Calculated properties

MACE-MPA-0 (machine-learned potential) run on monoclinic IrRu4 in Cm finished: volume = 14 Å³ per atom
DFT (r2SCAN) run on trigonal CrZrMoN3 in P3m1 (remark: not the ground state) finished: volume = 10 Å³ per atom
DFT (PBE) run on tetragonal NiCrBa2O6 in P4/mmm finished: volume = 13 Å³ per atom
DFT (r2SCAN) run on monoclinic TaTiSi2 in Pm finished: volume = 15 Å³ per atom
DFT (PBEsol) run on Y2Re4SiGeC2 in Amm2, -0.8% biaxial strain in the (001) plane finished: volume = 15 Å³ per atom
PBE+D3(BJ) run on monoclinic PtZrS4 in P2/m, biaxial ε∥ = -1%, (100) plane finished: volume = 19 Å³ per atom
MACE-MPA-0 (machine-learned potential) run on orthorhombic W2Nb in Fmmm finished: volume = 17 Å³ per atom
PET-MAD-S 1.6+D3(BJ) (machine-learned potential) run on monoclinic BiSb3S2Te4 in Cm, +1.6% [100] uniaxial strain finished: volume = 31 Å³ per atom
PET-OMat-S (machine-learned potential) run on trigonal GePb5 in P3m1 finished: volume = 40 Å³ per atom
DFT (PBEsol) run on SnSi5C6 in P3m1 finished: volume = 11 Å³ per atom
DFT (PBE) run on L12 Ni3Sn in Pm-3m finished: volume = 13 Å³ per atom [expt.: volume 13.03 Å³/atom (diffraction)]
r2SCAN+D3(BJ) run on 1T-platinum(IV) selenide finished: volume = 21 Å³ per atom [expt.: volume 20.18 Å³/atom (diffraction)]